Q: What does DFT (PBE) give for Sb$_5$O$_7$I (P2$_1$/c, monoclinic)?
A: The energy of formation is -1.19 eV/atom.

Task: estimate the RPBE result for B11 TiAu (P4/nmm).
Answer: energy of formation -0.43 eV/atom

Task: estimate the r2SCAN+D3 result for Li2PbGeS4 (I-42m).
Answer: energy of formation -0.97 eV/atom

Task: estimate the optB86b-vdW result for trigonal SbI$_3$.
Answer: energy of formation -0.33 eV/atom
As measured, it has a formation enthalpy of -100.4 kJ/mol (298 K).